Simulation summary

Ta2VN3 (P-6) was studied in DFT (PBEsol) (remark: doubtful), where its density of states within about 0.2 eV of the Fermi energy equals 0.187 states/eV per atom. Within DFT-LDA, monoclinic TaTiSi2 (P21/m, No. 11) is found to have a density of states within about 0.2 eV of the Fermi energy of 0.539 states/eV per atom. Within r2SCAN+D4, rhombohedral Li2Br3 (R-3c, No. 167) (P = 8 GPa) is found to have a density of states within about 0.2 eV of the Fermi energy of 0.847 states/eV per atom. CrB-type CaSi (Cmcm) (at 6 GPa) was studied in DFT-LDA, where its density of states within about 0.2 eV of the Fermi energy equals 0.459 states/eV per atom. monoclinic W2MoSi6 (C2/m, No. 12) (biaxial ε∥ = -0.5%, (010) plane) was studied in r2SCAN meta-GGA, where its density of states within about 0.2 eV of the Fermi energy equals 0.069 states/eV per atom, its strain energy per atom equals 1.195 meV atom⁻¹ and its average in-plane stress (σxx + σyy)/2 (tensile > 0) equals -2.797 GPa. tetragonal MnFePt2 (I-4m2, No. 119) (uniaxial strain ∥ [001]: -1.5%) was studied in RPBE, where its density of states within about 0.2 eV of the Fermi energy equals 0.654 states/eV per atom, its average vF equals 3.344 10⁵ m/s, its spin polarization around the Fermi energy equals 51.77 % and its maximum spin magnetic moment on a single atom equals 3.542 μ_B. cubic Ag (Fm-3m, No. 225) was studied in DFT (PBE), where its density of states within about 0.2 eV of the Fermi energy equals 0.274 states/eV per atom, its average vF equals 13.95 10⁵ m/s, its polycrystalline shear modulus in the Voigt-Reuss-Hill approximation equals 27.51 GPa, its aggregate Young's modulus Y (VRH) equals 74.96 GPa, its second-order elastic constant C44 equals 41.56 GPa and its S-wave velocity of the polycrystalline material equals 1.655 km s⁻¹. When it is measured, the shear modulus is 28.6 GPa, the Young's modulus is 78 GPa, the C44 is 46 GPa (cubic, single crystal, 298 K) and the transverse speed of sound is 1.677 km/s (298 K). Within RPBE, a freestanding sheet of FeI2 (+2.4% in-plane biaxial strain) is found to have a density of states within about 0.2 eV of the Fermi energy of 1.476 states/eV per atom, a spin polarization around the Fermi energy of -100 % and a maximum spin magnetic moment on a single atom of 3.328 μ_B. trigonal ordered Ga0.5Al0.5Bi (P3m1, No. 156) was studied in SCAN, where its density of states within about 0.2 eV of the Fermi energy equals 0.033 states/eV per atom. La2Ag4MgCd (P4/mmm) was studied in DFT (PBEsol), where its density of states within about 0.2 eV of the Fermi energy equals 0.921 states/eV per atom. Within DFT (PBEsol), rhombohedral ordered In0.5Al0.5Bi (R3m, No. 160) (biaxial ε∥ = -0.8%, (0001) plane) (remark: doubtful) is found to have a density of states within about 0.2 eV of the Fermi energy of 0.046 states/eV per atom. Within DFT-LDA, trigonal Ga2B2N3P (P3m1, No. 156) (in the Al2B2N3P lattice) is found to have a density of states within about 0.2 eV of the Fermi energy of 0.207 states/eV per atom. SrZrGaSb (Amm2) (-2% uniaxial strain along [100]) was studied in DFT (PBE), where its density of states within about 0.2 eV of the Fermi energy equals 0.652 states/eV per atom, its average vF equals 3.409 10⁵ m/s and its uniaxial stress (tension positive) equals -1.112 GPa. CsCl-type YZn was studied in DFT-LDA, where its density of states within about 0.2 eV of the Fermi energy equals 1.177 states/eV per atom and its average vF equals 2.903 10⁵ m/s. Within DFT (PBEsol), tetragonal NiCu (P4/nmm, No. 129) is found to have a density of states within about 0.2 eV of the Fermi energy of 1.085 states/eV per atom, an average vF of 2.639 10⁵ m/s, a spin polarization around the Fermi energy of -52.79 %, a maximum spin magnetic moment on a single atom of 0.340 μ_B, a direction-averaged Drude plasma frequency of 5.429 eV and a Drude plasma frequency for light polarized in the basal plane of 5.627 eV. tetragonal CaCu2PbSe4 (I-4, No. 82) was studied in SCAN (remark: doubtful), where its density of states within about 0.2 eV of the Fermi energy equals 0.286 states/eV per atom.